DFT results

Ag23Br8InS8 in C2, no. 5 / r2SCANh / mean atomic volume: 22.4 Å3/atom
BCo in I41/amd, no. 141 / DFT (r2SCAN) / mean atomic volume: 7.7 Å3/atom [expt.: BCo (Pnma): volume 7.86 Å³/atom (diffraction)]